formula; symmetry; theory; cell volume per atom [Å3/atom]; lab value
hexagonal CaNi6P4; P-6m2; r²SCAN; 12; -
C6H10Cl6O2; P21/c; r²SCAN+rVV10; 13; volume = 13.82 Å³/atom (200 K, diffraction)
monoclinic Li2Cu3(SeO3)2(SeO4)2; C2/c; r²SCAN; 13; -
ZnCoRhO4; Imma; r²SCAN+U; 10; -
triclinic C10H18FN7STe; P-1; r²SCAN+rVV10; 10; -
monoclinic La3Rh4Ge2; C2/m; r²SCAN; 22; -
hexagonal SrPd2Au3; P6/mmm; r²SCAN; 20; -
monoclinic Rb3HTe2O8; C2/m; r²SCAN; 19; -
SrPd9Ge2; I41/amd; r²SCAN; 17; -
orthorhombic BiCuS3; Pnma; r²SCAN; 23; -
tetragonal Hf4PdZn3; P4/mmm; r²SCAN; 18; -
tetragonal NbNi15Sb4; P4/mmm; r²SCAN; 12; -